Simulation summary

cubic Ti₂NbPt in Fm3̄m, #225 was studied in PBE, where its computed band gap equals 0.00 eV. In experiments on unstrained ZnS (P63mc), the volume is 19.81 Å³/atom (diffraction). wurtzite ZnS in P63mc (-1% uniaxial strain along [11-20]) was studied in LDA, where its volume equals 19.0 Å³/atom. tetragonal WSe₃ in P4/nmm, #129 was studied in PBE, where its volume equals 38.2 Å³/atom. Within PBE, orthorhombic IrCoCu₂Al₄ in Cmm2, #35 (+1.5% uniaxial strain parallel to [010]) is found to have a density of states within about 0.2 eV of the Fermi level of 0.091 states/eV per atom, an energy relative to the unstrained cell of 2.365 meV/atom and a uniaxial stress, positive in tension of 3.834 GPa.